HfSiC2 [R3m, rhombohedral], (0001) biaxial strain, ε = -2% | DFT-PBEsol | lattice parameter a 3.216 angstrom | cell length c 16.86 angstrom | calculated density 7.608 g/cm3 | average nearest-neighbor distance ⟨d_NN⟩ 1.952 angstrom | d_min(Hf–first shell) 2.079 angstrom | longest Hf–X distance (X = first-shell neighbor) 2.216 angstrom
CuPt [P4/mmm, tetragonal], under 1.5 GPa pressure | vdW-DF2 | average Fermi velocity 4.267 10⁵ m/s
Al6P3As2Sb [P3m1, trigonal], keeping the Ga6P3As2Sb lattice | PBE0 | calculated smallest valence-to-conduction band gap at the same k-point 1.837 eV
Mn2Co21B6 [Fm-3m, cubic] | DFT-PBE | largest on-site spin moment 2.800 μB
perovskite-type YRh3B [Pm-3m, cubic] | DFT-r2SCAN | incompressibility 198 GPa
HfGe2Si3N8 [C2, monoclinic], (001) biaxial strain, ε = -3% | DFT-PBEsol | E(ε) − E(0) 25.19 meV per atom | half-trace of the in-plane stress tensor (compression negative) -12.80 GPa
α-quartz germanium dioxide [P3_221, trigonal] | DFT-HSE06 | calculated band gap 5.34 eV [expt.: band gap = 6.6 eV (hexagonal, quartz type)]
ZrS2 (zirconium disulfide), nanosheet | DFT-PBEsol (remark: without LO-TO splitting) | highest Γ-point phonon frequency 342 cm^-1
TiNbAlC [P-3m1], +1.5% biaxial strain in the (0001) plane | RPBE | density of electronic states g(E) within roughly 0.2 eV on either side of the Fermi level 0.325 states/eV per atom
Cu2GaAlTe4 [I-4, tetragonal] | PET-MAD-S 1.6 (machine-learned potential) | modulus of rigidity (Hill average) 23.51 GPa | Young's modulus (Voigt–Reuss–Hill average) 61.25 GPa | second-order elastic constant C11 70.59 GPa | second-order elastic constant C12 42.30 GPa | second-order elastic constant C13 42.34 GPa | second-order elastic constant C33 70.21 GPa
VS2 (vanadium disulfide), nanosheet, biaxially strained in plane by -2.4% | PW91 (remark: doubtful) | total magnetic moment per atom 0.01 Bohr magnetons per atom
Cs3Sr [Pm-3m, cubic] | optB88-vdW | lowest optical-branch frequency at the BZ center (negative for an imaginary mode) 30.48 cm^-1
AgInAsCl [P3m1], -2% biaxial strain in the (0001) plane | DFT-PBEsol (remark: without LO-TO splitting) | highest Γ-point phonon frequency 243 cm^-1
CaF2-type cobalt disilicide, (001) biaxial strain, ε = -2% | DFT-r2SCAN | density of electronic states g(E) within roughly 0.2 eV on either side of the Fermi level 0.322 states/eV per atom | average Fermi velocity 7.790 10⁵ m/s | E(ε) − E(0) 7.378 meV per atom | half-trace of the in-plane stress tensor (compression negative) -4.748 GPa
CSi2 [P-3m1, trigonal] | DFT-PBE | density of electronic states g(E) within roughly 0.2 eV on either side of the Fermi level 0.218 states/eV per atom
SrCl2 (strontium chloride) [Pnnm, orthorhombic] | DFT-HSE06 | calculated smallest valence-to-conduction band gap at the same k-point 6.585 eV [expt.: SrCl2 (Fm-3m): band gap = 7.5 eV (Cl K and L2)]